Computed values

Compound; Symmetry; System; experiment; Functional; Remark; Result
B6N5P; Cm, no. 8; -; -; SevenNet-l3i5 (machine-learned potential); -; θD^el 1326 K
Nb2CN; P4/mmm, no. 123; +0.5% equibiaxial strain in (001); -; DFT-PBEsol; -; theoretical bandgap 0.00 eV
tungsten niobium carbide (WNbC2); Pmm2, no. 25; -; -; DFT-PBEsol; -; "ρ 11.56 g/cm3; average nearest-neighbor distance ⟨dNN⟩ 2.200 Å; lattice constant a 2.844 Å; lattice parameter b 2.955 Å; cell length c 5.140 Å; mean bond length between the Nb site and its 6 nearest neighbours 2.250 Å"
SnWS3Se; P3m1; -; -; DFT (LDA); doubtful: it includes the strain energy of another functional's geometry; E_form -0.39 eV/atom
ruthenium cobalt platinum silicide (Ru2CoPtSi8); P4mm, no. 99; -; -; DFT-PBE; -; V/N 14.8 A^3/atom
barium chromium silicide (Ba2CrSi3); Pnma, no. 62; -; -; DFT-PBE; -; net spin moment 0.00 μ_B/atom
vanadium silver oxide (V2Ag5O6); P-31m, no. 162; -; -; PBE+U; -; largest local spin magnetic moment μ_spin 1.060 Bohr magnetons
Ni-Sc compound NiSc; Pm-3m, no. 221; -; volume = 15.94 Å³/atom (diffraction); MACE-MPA-0 (machine-learned potential); -; V/N 16.0 A^3/atom
NaNbO3; R3m; -0.8% uniaxial strain along [0001]; -; DFT-PBEsol; -; mean transverse normal strain 0.224 %
Sc3AlO6; Cm; -0.8% uniaxial strain along [010]; -; rigid-ion Morse (force field); -; "total energy per atom referenced to zero strain 0.575 meV/atom; axial stress under uniaxial loading (tensile positive) -2.038 GPa"
cobalt copper iridium oxide (CoCuIr4O8); F-43m, no. 216; -; -; DFT-PBEsol; doubtful; "density of states within about 0.4 eV of the Fermi energy 0.487 states/eV per atom; spin polarization near the Fermi level -30.69 %"
tantalum vanadium oxide (Ta3VO10); Pm, no. 6; (100) biaxial strain, ε∥ = +1.5%, ε⊥ = 0; -; PET-MAD-S 1.6 (machine-learned potential); -; "total energy per atom referenced to zero strain 8.319 meV/atom; ⟨σ∥⟩ (tension positive) 6.479 GPa"